Calculated properties

compound; space group; theory; result; experiment
zinc-blende CdS; -; PET-OMat-S+D3(BJ) (machine-learned potential); "mean lattice thermal conductivity at 300 K 15.22 W/(m K); mean lattice thermal conductivity at 300 K with a single isotope of each element 16.08 W/(m K)"; CdS (P63mc): thermal conductivity = 20 W/(m K) (300 K, approximate)
cubic Rb2GeF6; -; DFT (LDA); volume 15.1 Å³ per atom; Rb2GeF6 (P63mc): volume = 16.35 Å³/atom (diffraction)
NbAs; I41md; PET-OMAD-S (machine-learned potential); "elastic constant C44 76.70 GPa; Poisson's ratio (Hill average) 0.290; longitudinal speed of sound in a polycrystal 5.618 km/s; transverse speed of sound in a polycrystal 3.053 km/s; elastic Debye temperature 392.8 K"; Debye temperature = 450 K (Weyl semimetal phase, single crystal, calorimetric, thermal relaxation calorimetry)
AlB2-type NbB2; P6/mmm; DFT-PBEsol; volume 9.1 Å³ per atom; -